Ba₂YAgO₄ (P4/mmm, no. 123), P = 5 GPa
functional: DFT-HSE06
computed Eg^dir: 3.298 eV

OI-hafnium(IV) oxide, [100] axis strained uniaxially by +1%
functional: DFT-r2SCAN
computed Eg^dir: 4.981 eV
experiment: unstrained HfO2 (monoclinic, P21/c): smallest direct gap 5.61 eV (powder, 300 K, diffuse reflectance)

La2SiO5 (C2/c), -3% biaxial strain in the (001) plane
functional: HSE12s
computed Eg^dir: 5.837 eV

Mg₂ZnO₃ (P2₁/m, no. 11)
functional: r2SCAN0
computed Eg^dir: 5.605 eV